DFT results

HgCoGeS$_{4}$ (#121) by r²SCAN => largest local moment 2.27 μ_B, magnetisation μ$_{0M}$ 0.00 T, energy of the lowest non-ferromagnetic order relative to the ferromagnetic state -108.6 meV per magnetic atom
LiMn$_{2}$AsS (#129) by r²SCAN => largest local moment 3.97 μ_B, magnetisation μ$_{0M}$ 0.00 T, energy of the lowest non-ferromagnetic order relative to the ferromagnetic state -416 meV per magnetic atom
Cs$_{2}$TcMnAs$_{2}$ (#49) by r²SCAN+rVV10 => largest local moment 3.91 μ_B, magnetisation μ$_{0M}$ 0.00 T, magnitude of the spin polarization at the Fermi level 0.0 %, energy of the lowest non-ferromagnetic order relative to the ferromagnetic state -11.8 meV per magnetic atom
KMnO₂ (#26) by r²SCAN+U => largest local moment 3.30 μ_B, magnetisation μ$_{0M}$ 0.00 T, energy of the lowest non-ferromagnetic order relative to the ferromagnetic state -47 meV per magnetic atom
Nb$_{2}$FeSi$_{2}$ (#127) by r²SCAN => largest local moment 2.80 μ_B, magnetisation μ$_{0M}$ 0.00 T, magnitude of the spin polarization at the Fermi level 0.0 %, energy of the lowest non-ferromagnetic order relative to the ferromagnetic state -144 meV per magnetic atom
KSrWMoO$_{6}$ (#216) by r²SCAN+U => largest local moment 1.57 μ_B, magnetisation μ$_{0M}$ 0.00 T, energy of the lowest non-ferromagnetic order relative to the ferromagnetic state -106 meV per magnetic atom
Co3Ni4Cu (I4/mmm) by r²SCAN => largest local moment 2.08 μ_B, magnetisation μ$_{0M}$ 1.14 T, magnitude of the spin polarization at the Fermi level 63 %, energy of the lowest non-ferromagnetic order relative to the ferromagnetic state 92 meV per magnetic atom
manganese(II) oxide (MnO) (#119) by r²SCAN => largest local moment 3.86 μ_B, magnetisation μ$_{0M}$ 0.00 T, energy of the lowest non-ferromagnetic order relative to the ferromagnetic state -277 meV per magnetic atom [expt.: MnO (Fm-3m): ordered moment 4.58 μB (for Mn)]
CrSbO$_{3}$ (#62) by r²SCAN+U => largest local moment 2.45 μ_B, magnetisation μ$_{0M}$ 0.00 T, energy of the lowest non-ferromagnetic order relative to the ferromagnetic state -4 meV per magnetic atom
Cr3V16O20 (C2/m) by r²SCAN+U => largest local moment 3.04 μ_B, magnetisation μ$_{0M}$ 0.06 T, energy of the lowest non-ferromagnetic order relative to the ferromagnetic state -232 meV per magnetic atom
Lu$_{10}$Mn$_{12}$CuC$_{18}$ (#217) by r²SCAN (remark: the magnetic order is undecided) => largest local moment 1.69 μ_B, magnetisation μ$_{0M}$ 0.02 T, magnitude of the spin polarization at the Fermi level 40 %, energy of the lowest non-ferromagnetic order relative to the ferromagnetic state -143 meV per magnetic atom
ZnFeInO$_{4}$ (#160) by r²SCAN+U => largest local moment 3.82 μ_B, magnetisation μ$_{0M}$ 0.00 T, energy of the lowest non-ferromagnetic order relative to the ferromagnetic state -196 meV per magnetic atom
LiNiF$_{4}$ (#14) by r²SCAN+U (remark: the magnetic order is undecided) => largest local moment 0.97 μ_B, magnetisation μ$_{0M}$ 0.19 T, energy of the lowest non-ferromagnetic order relative to the ferromagnetic state 0.0 meV per magnetic atom
Ni2In-type MnPtGa by r²SCAN => largest local moment 4.03 μ_B, magnetisation μ$_{0M}$ 1.05 T, magnitude of the spin polarization at the Fermi level 2 % [expt.: saturation moment per atom 1.05 μB (Ni2In type, powder, magnetometry)]
Mn2Rh4Se3S5 (Pm) by r²SCAN => largest local moment 4.18 μ_B, magnetisation μ$_{0M}$ 0.00 T, energy of the lowest non-ferromagnetic order relative to the ferromagnetic state -43 meV per magnetic atom
FeTa$_{3}$S$_{6}$ (#182) by GGA-PBE => largest local moment 0.65 μ_B, magnetisation μ$_{0M}$ 0.00 T, magnitude of the spin polarization at the Fermi level 0.0 %, energy of the lowest non-ferromagnetic order relative to the ferromagnetic state -11 meV per magnetic atom
Ti$_{2}$Co$_{3}$Al (#194) by r²SCAN => largest local moment 1.06 μ_B, magnetisation μ$_{0M}$ 0.24 T, magnitude of the spin polarization at the Fermi level 40 %, energy of the lowest non-ferromagnetic order relative to the ferromagnetic state 9 meV per magnetic atom
Gd$_{2}$CH$_{2}$ (#164) by r²SCAN => largest local moment 6.89 μ_B, magnetisation μ$_{0M}$ 2.24 T, magnitude of the spin polarization at the Fermi level 99 %, energy of the lowest non-ferromagnetic order relative to the ferromagnetic state 4.3 meV per magnetic atom
Cs$_{3}$Cr$_{2}$Br$_{3}$Cl$_{6}$ (#160) by GGA-PBE => largest local moment 2.62 μ_B, magnetisation μ$_{0M}$ 0.00 T, energy of the lowest non-ferromagnetic order relative to the ferromagnetic state -1 meV per magnetic atom
Fe$_{4}$BP (#97) by r²SCAN => largest local moment 2.42 μ_B, magnetisation μ$_{0M}$ 1.74 T, magnitude of the spin polarization at the Fermi level 42 %, energy of the lowest non-ferromagnetic order relative to the ferromagnetic state 74 meV per magnetic atom
GdBe$_{4}$B (#191) by r²SCAN => largest local moment 7.10 μ_B, magnetisation μ$_{0M}$ 0.00 T, magnitude of the spin polarization at the Fermi level 0.0 %, energy of the lowest non-ferromagnetic order relative to the ferromagnetic state -17 meV per magnetic atom
YFeI (#194) by r²SCAN+rVV10 (remark: the magnetic order is undecided) => largest local moment 1.88 μ_B, magnetisation μ$_{0M}$ 0.18 T, magnitude of the spin polarization at the Fermi level 64 %, energy of the lowest non-ferromagnetic order relative to the ferromagnetic state 0.0 meV per magnetic atom
Ti$_{2}$CuC (#194) by r²SCAN => largest local moment 0.09 μ_B, magnetisation μ$_{0M}$ 0.11 T, magnitude of the spin polarization at the Fermi level 27 %, energy of the lowest non-ferromagnetic order relative to the ferromagnetic state 2 meV per magnetic atom
Hf2FeSi2 (Immm) by r²SCAN => largest local moment 2.12 μ_B, magnetisation μ$_{0M}$ 0.00 T, magnitude of the spin polarization at the Fermi level 0.0 %, energy of the lowest non-ferromagnetic order relative to the ferromagnetic state -54 meV per magnetic atom